Computed values

With r2SCAN, we obtain for Al1 In1 Sb2 in P-4m2, tetragonal (at 2 GPa) a unit-cell edge length a of 4.447 Å, a c-axis lattice parameter of 6.281 Å, a volumetric mass density of 5.152 g/cm^3, an average nearest-neighbour interatomic distance of 2.692 Å, a distance from antimony to the closest atom in its first coordination shell of 2.661 Å and a maximum first-shell bond length around antimony of 2.785 Å.
Calculations on Si5 Sn3 in P-43m, cubic with vdW-DF-cx yield a hole conductivity effective mass (directional harmonic mean) of 0.152 m_e, a polycrystalline shear modulus in the Voigt-Reuss-Hill approximation of 39.75 GPa, an E_Hill of 99.64 GPa, a C11 of 105.8 GPa and a C12 of 48.04 GPa.
Calculations on ZrTi2Co6Sn3 in Immm with r2SCAN+rVV10 yield a calculated E_gap of 0.00 eV.
With SevenNet-0 (machine-learned potential), we obtain for LaYCu4 in F-43m a longitudinal wave speed cL in a polycrystal of 3.540 km s⁻¹, a transverse sound velocity vt of the polycrystalline aggregate of 1.201 km s⁻¹ and an elastic Debye temperature θD of 155.0 K.
Calculations on Ca3 O8 P2 in C2/m, monoclinic with r2SCAN yield a cell volume per atom of 11.4 Å³ per atom. Experimentally, Ca3 O8 P2 (R-3m) has a volume of 11.42 Å³/atom (diffraction).
Calculations on Ag2 Au1 Zn1 in P4/mmm, tetragonal with revTPSS yield an electronic density of states near the Fermi level (within about 0.2 eV) of 0.283 states/eV per atom and a Fermi velocity averaged over the Fermi surface of 11.34 10⁵ m/s.
With r2SCAN-L, we obtain for C1 Hf2 N3 V2 in P4/mmm, tetragonal (remark: doubtful) an E_form of -1.33 eV/atom.
Calculations on Ge1 Pb2 Sn1 in Pmm2, orthorhombic with PBEsol yield an incompressibility of 38 GPa.
With TM, we obtain for Br2 Hg1 I2 Li2 in P1, triclinic (remark: doubtful: it includes the strain energy of another functional's geometry) an E_form of -1.10 eV/atom.
With PBEsol, we obtain for As8 Pd1 Pt3 in R-3, rhombohedral a transverse sound velocity vt of the polycrystalline aggregate of 2.897 km s⁻¹ and an elastic Debye temperature θD of 366.9 K.
Calculations on Bi1 Ga2 Sb1 in I-42d, tetragonal with SevenNet-l3i5 (machine-learned potential) yield a lowest zone-centre optic mode frequency (negative when imaginary) of 44.90 cm-1.
With r2SCAN, we obtain for LaSc2O4I in P4/mmm an E_form of -3.30 eV/atom.